Simulation summary

With PET-OMat-S (machine-learned potential), we obtain for FeIr3 in Pm-3m, No. 221 ([001] axis strained by +1.6%, remaining dimensions unchanged) an energy relative to the unstrained cell of 3.973 meV/atom and a uniaxial stress, positive in tension of 5.819 GPa. Calculations on CS14 in R-3m (at 4 GPa) with rVV10 yield a theoretical band gap of 2.04 eV. With HSE, we obtain for Mg2AlSbN4 in Pmn21 (+0.75% uniaxial strain along [001]) a theoretical band gap of 3.11 eV. With DFT-LDA, we obtain for La2SnBr2 in R-3m, No. 166 ((0001) biaxial strain, ε∥ = +2%, ε⊥ = 0) a theoretical smallest direct gap of 0.531 eV. Calculations on CoGaAl in P4_2/mmc, No. 131 (+3% [001] uniaxial strain) with r²SCAN yield a mean transverse strain of -0.702 %. Calculations on CdRhCo2C in P4/mmm with rSCAN yield a density of states within about 0.2 eV of the Fermi level of 0.952 states/eV per atom, a spin polarisation near the Fermi level of -61.27 % and a largest spin moment on one atom of 1.473 μB. Calculations on PtAgRu6 in P2/m (on the lattice of CoAgRu6) with GGA-PBEsol yield an elastic Debye temperature of 496.9 K. Calculations on Hf3Ir2PdGaAl2 in Amm2, No. 38 with PET-MAD-S 1.6 (machine-learned potential) (remark: without LO-TO splitting) yield a highest zone-center phonon of 329 cm-1. Calculations on NbMoCo in Cm, No. 8 (under an applied pressure of 5 GPa) with r²SCAN yield a longest distance from Mo to its first shell of neighbours of 3.055 Å and a change in volume of -2.188 %. Calculations on Fe3Sn2 in R-3m with GGA-PBEsol yield a lattice constant a of 5.248 Å, a lattice constant c of 19.44 Å, a density of 8.703 g/cm³ and a mean distance to the nearest neighbour of 2.569 Å. Measurements on it find a = 5.34, c = 19.8 Å. Calculations on AgCuHgGeS4 in I-4 (-3% uniaxial strain along [100]) with PET-MAD-S 1.6 (machine-learned potential) yield a volume of 21.4 Å³/atom. With r²SCAN, we obtain for Ca3Ga in P4/mmm, No. 123 (remark: without LO-TO splitting) a highest zone-center phonon of 166 cm-1. Calculations on In5AlP6 in Pm, No. 6 with HSE yield a theoretical band gap of 1.75 eV. With GGA-PBEsol, we obtain for ordered W0.5Mo0.5Pt in Cmmm, No. 65 a volume of 15.0 Å³/atom. Calculations on SnSi4C in P3m1 with r²SCAN (remark: doubtful: it includes the strain energy of another functional's geometry) yield a formation energy of 0.31 eV/atom. With vdW-DF3-opt2, we obtain for a 2D sheet of ordered SnSe0.5Te0.5 (ε_biax = +1% in plane) an ionization potential of 4.60 eV. Calculations on LiCuAlGaSe4 in Aem2, No. 39 with r²SCAN yield a theoretical band gap of 0.88 eV. Calculations on Y2CoNi4Si3 in P-4m2, No. 115 with r²SCAN yield a density of states within about 0.2 eV of the Fermi level of 0.626 states/eV per atom, a spin polarisation near the Fermi level of -10.74 % and a largest spin moment on one atom of 1.933 μB. Calculations on La4ZnAg5 in Amm2 with GGA-PBEsol yield a volume of 24.5 Å³/atom. With r²SCAN+D3(BJ), we obtain for C6H14AgN4O12 in P-1 a longest distance from Ag to its first shell of neighbours of 2.179 Å. Calculations on IrIn2 in Fddd, No. 70 (-2.25% [100] uniaxial strain) with vdW-DF-cx yield a theoretical band gap of 0.00 eV. Calculations on D019 V3Sn in P63/mmc (-1% biaxial strain in the (0001) plane) with GGA-PBEsol yield a density of states within about 0.2 eV of the Fermi level of 1.395 states/eV per atom, an energy relative to the unstrained cell of 2.870 meV/atom and a mean in-plane stress, positive in tension of -2.930 GPa. Calculations on Pt5Li in P4/mmm, No. 123 (fixed Pt5Cu cell) with r²SCAN yield an elastic constant C33 of 111.0 GPa, an elastic constant C44 of 69.76 GPa, a Poisson's ratio (Hill average) of 0.315, a longitudinal speed of sound in a polycrystal of 3.338 km/s, a transverse speed of sound in a polycrystal of 1.736 km/s and an elastic Debye temperature of 236.2 K. With GGA-PBEsol, we obtain for K2TeBr4I2 in C2/m, No. 12 (remark: without LO-TO splitting) a highest zone-center phonon of 190 cm-1.